DFT results

PBEsol gives a (100)-oriented Th₂CoN₃ surface in #71 (3.5 Å thick) a workfunction of 2.69 eV.
PBE predicts that a slab cut parallel to the (110) plane of NiAl (approximately 8 Å thick, with Pt on the outermost Al sites) has a workfunction of 5.06 eV.
PBE+D3(BJ) predicts that a (112̄0)-oriented ordered In₀.₅Ga₀.₅P surface in #166 (7.6 Å thick) has a workfunction of 4.85 eV.
TPSS gives substitutional Cl on the Se site (ClSe) in a sheet of MoSSe (x_Cl = 25%) (remark: doubtful) a workfunction of 4.07 eV.
In experiments on TaS2 (P63/mmc), the work function is 5.6 eV. LDA gives a sheet of TaS2 in R-3m (5 layers) a workfunction of 5.35 eV.
As measured, C (graphene, P63/mmc) has a work function of 4.39 eV (monolayer, threshold X-PEEM). vdW-DF2 predicts that a two-dimensional structure of hexagonal graphite (C) (layer count 1) (remark: doubtful) has a workfunction of 4.51 eV.
Experimentally, VSe2 (P-3m1) has a work function of 5 eV (film, 1 layer, 300 K, synchrotron photoemission). r²SCAN predicts that a two-dimensional structure of VSe₂ in #164 (layer count 1) (remark: not the ground state) has a workfunction of 5.00 eV.
optB88-vdW gives a (100)-oriented TaW₅ surface in #10 (5.5 Å thick) a workfunction of 4.38 eV.
PBE gives a (001)-oriented orthorhombic TiNiSi surface in #62 (10.5 Å thick) a workfunction of 3.90 eV.
In the lab, NiSi2 (Fm-3m) shows a work function of 5.03 eV. PBE gives a (112̄0)-oriented NiSi₂ surface in #164 (4.3 Å thick) a workfunction of 4.44 eV.
PBEsol gives a (112̄0)-oriented PdNi surface in #166 (6.7 Å thick) a workfunction of 4.39 eV.
PBE predicts that a (010)-oriented PtNiSi₂ surface in #26 (11.7 Å thick) has a workfunction of 4.70 eV.